{"formula": "AgAlSiTe4", "sg": "I-4", "xc": "HSE06", "theoretical minimum direct energy gap [eV]": 2.42}
{"formula": "fergusonite LuNbO4", "sg": "C2/c", "xc": "HSE06", "volume per atom [Å³/atom]": 11.9}
{"formula": "Ca(OH)Cl", "sg": "P63mc", "xc": "HSE06", "theoretical minimum direct energy gap [eV]": 6.98}
{"formula": "Ba2YPaO6", "sg": "R-3", "xc": "r²SCAN", "volume per atom [Å³/atom]": 16.8}
{"formula": "CaAl2Si2-type As2BaCd2", "xc": "evGW0", "theoretical Eg [eV]": 0.84, "experiment": "band gap 0.73 eV (powder, photoluminescence)"}
{"formula": "GaAlTe2", "sg": "I4cm", "xc": "HSE06", "theoretical minimum direct energy gap [eV]": 0.65}
{"formula": "cubic Laves phase NaPt2", "xc": "r²SCAN", "mass density [g/cm³]": 12.98, "energy relative to the most stable decomposition products [meV atom⁻¹]": -195, "crystal binding energy relative to isolated atoms [eV atom⁻¹]": 4.58, "density of states at the Fermi level [per eV per atom]": 0.35}
{"formula": "ordered LiBr0.75Cl0.25", "sg": "Pm-3m", "case": "gap: HSE06, wavelength: 193, thickness: 500", "xc": "r2SCAN+rVV10 with independent particles and HSE06's gap", "polarization-dependent absorption edge shift [eV]": 0.00, "α(193 nm) [per μm]": 0.00, "electronic contribution to the relative permittivity at the independent-particle level": 3.26, "Abbe number Vd": 41.1}
{"formula": "thallium telluride (TlTe3)", "sg": "Cmcm", "xc": "r2SCAN+rVV10", "net magnetization [μB/atom]": 0.00}
{"formula": "ordered Rb3.5Na0.5ZnO3", "sg": "P-1", "xc": "r2SCAN+rVV10 with independent particles and HSE06's gap, where absorption reaches 1 per μm", "remark": "by direct transitions alone, 0.06 eV above the indirect gap", "photon energy at which the absorption coefficient reaches 1 μm⁻¹ [eV]": 3.24}
{"formula": "copper indium iodide (CuIn3I4)", "sg": "I-43m", "xc": "HSE06", "theoretical minimum direct energy gap [eV]": 1.38}
{"formula": "CNV2", "sg": "R-3m", "xc": "r²SCAN", "formation enthalpy [eV atom⁻¹]": -0.87}
{"formula": "intermetallic LaRu4Ir4Ga8", "sg": "I4/mmm", "case": "pair: Ir Ru", "xc": "a learned potential, in random cells that it relaxed and DFT didn't", "energy of atomic ordering from a machine-learning force field (MLFF) [meV atom⁻¹]": 16}
{"formula": "Ba2La3P3H4", "sg": "I4/mmm", "xc": "HSE06 with spin-orbit coupling", "theoretical Eg [eV]": 0.30}
{"formula": "platinum hydride (Pt2H)", "sg": "Cmm2", "xc": "r2SCAN+rVV10", "mass density [g/cm³]": 18.54, "energy relative to the most stable decomposition products [meV atom⁻¹]": 79, "crystal binding energy relative to isolated atoms [eV atom⁻¹]": 4.78, "density of states at the Fermi level [per eV per atom]": 0.52}
{"formula": "intermetallic LaAu2In2", "sg": "I4/mmm", "xc": "r²SCAN", "volume per atom [Å³/atom]": 24.0}
{"formula": "BF4Rb", "sg": "I-42m", "xc": "r2SCAN+rVV10", "net magnetization [μB/atom]": 0.00}
{"formula": "RuB2", "sg": "Pmmn", "xc": "r²SCAN", "mass density [g/cm³]": 7.58, "energy relative to the most stable decomposition products [meV atom⁻¹]": -14, "crystal binding energy relative to isolated atoms [eV atom⁻¹]": 6.54, "density of states at the Fermi level [per eV per atom]": 0.18, "experiment": "density 7.567 g/cm³ (X-ray)"}
{"formula": "Sb2Te3", "sg": "C2/m", "xc": "r2SCAN, averaged at 300 K", "avg. mh* [m0]": 0.17, "experiment": "Sb2Te3 (R-3m): hole mass 0.34 m_e (300 K)"}
{"formula": "InSbTe", "sg": "P3m1", "case": "wavelength: 532, thickness: 10", "xc": "PBE, for the best-conducting or the mean polarisation", "lowest plasmon energy for the electric field along the most conductive direction or averaged over directions [eV]": 5.32}
{"formula": "lithium iodide (LiI3)", "sg": "P4_2/m", "xc": "r2SCAN+D4", "electron effective mass m* [m0]": 0.41}
{"formula": "δ-NNb", "xc": "r²SCAN", "mass density [g/cm³]": 8.27, "crystal binding energy relative to isolated atoms [eV atom⁻¹]": 6.72, "density of states at the Fermi level [per eV per atom]": 0.427, "experiment": "density 8.4 g/cm³ (NaCl type), cohesive energy 7.49 eV per atom (NaCl type)"}
{"formula": "ordered K0.2Na0.8Cl", "sg": "R-3m", "xc": "HSE06", "theoretical Eg [eV]": 6.49}
{"formula": "Na2UO4", "sg": "Pbam", "xc": "r2SCAN, of the electrons alone, at long wavelengths", "refractive index n": 1.892, "refractive index anisotropy (Δn)": 0.471}